1. ordered W0.25Mo0.75S0.5Te1.5 (No. 44): rev-vdW-DF2 computed band gap 0.64 eV
2. Mg3SnSi2O8 (No. 12), (100) in-plane biaxial strain of -1%: DFT-r2SCAN computed smallest direct gap 2.753 eV
3. FeNi4In5 (P4/mmm): DFT-PBEsol density of states within about 0.2 eV of the Fermi level 0.666 states/eV per atom, spin polarisation near the Fermi level -37.78 %, largest spin moment on one atom 2.180 μB
4. La4SbP2S (No. 10): DFT-PBEsol bulk modulus 74 GPa
5. LuInO3 (Cmc21): r²SCAN-L computed smallest direct gap 1.714 eV
6. In2Sc3GaN6 (No. 6): PET-OMAD-S (machine-learned potential) (remark: without LO-TO splitting) highest zone-center phonon 626 cm⁻¹
7. PbGe2Si5 (No. 25): GFN1-xTB (tight binding) (remark: without LO-TO splitting) highest zone-center phonon 423 cm⁻¹
8. ordered Hf2TiSi0.5Ge1.5 (No. 38), under uniaxial strain of +2.4% in the [100] direction, other dimensions fixed: SOGGA density of states within about 0.2 eV of the Fermi level 0.877 states/eV per atom, energy relative to the unstrained cell 7.002 meV/atom, uniaxial stress, positive in tension 5.402 GPa
9. In2Te3 (No. 44): r²SCAN+rVV10 volume 36.0 Å³ per atom; vs expt.: In2Te3 (F-43m): volume 35.18 Å³/atom (diffraction)
10. LaSeCl (No. 59): vdW-DF-C09 volume 28.7 Å³ per atom
11. Ca6HfS8 (No. 225): DFT (LDA) computed band gap 2.11 eV
12. PdGeSe4 (No. 10), (100) in-plane biaxial strain of +3%: rev-vdW-DF2 volume 22.8 Å³ per atom
13. CaAl2ZrO6 (No. 155): r²SCAN+rVV10 hole mass (harmonic mean over directions) 1.003 m_e
14. Heusler NbCo2Al (No. 225): TM magnetic moment 0.50 μB per atom; vs expt.: saturation moment per atom 0.338 μB (at 4.2 or 5 K)
15. MnBiO4 (No. 141), FM configuration: DFT-HSE06 magnetic moment 0.33 μB per atom
16. Zr4Ru (No. 166): DFT-r2SCAN volume 20.6 Å³ per atom
17. Sc3HfAg4 (No. 139), ordering with I4/mmm symmetry, 42% of pairs unlike: DFT-HSE06 density of states within about 0.4 eV of the Fermi level 0.655 states/eV per atom
18. BaZn2As2 (No. 164), +2% biaxial (0001) strain at constant perpendicular cell length: r²SCAN-L computed band gap 0.25 eV; vs expt.: unstrained BaZn2As2 (tetragonal ThCr2Si2-type (beta), I4/mmm): band gap 0.23 eV (ceramic, four-probe dc conductivity)
19. TiPt4Cu (No. 216): DFT-PBEsol volume 16.0 Å³ per atom
20. Cd3Sn3Se4Te2 (No. 12): DFT-PBEsol density of states within about 0.4 eV of the Fermi level 0.193 states/eV per atom
21. Fe2S3 (No. 148): MACE-MPA-0 (machine-learned potential) volume 14.2 Å³ per atom
22. C17H15NO4 (No. 1), under 1.5 GPa pressure: DFT (LDA) computed smallest direct gap 2.293 eV
23. C9H8BrNO (No. 2): r²SCAN+D3(BJ) volume 10.0 Å³ per atom; vs expt.: volume 10.67 Å³/atom (298 K, diffraction)
24. Ba2Au5Sb2P (No. 115): DFT-HSE06 (remark: doubtful) density of states within about 0.2 eV of the Fermi level 0.239 states/eV per atom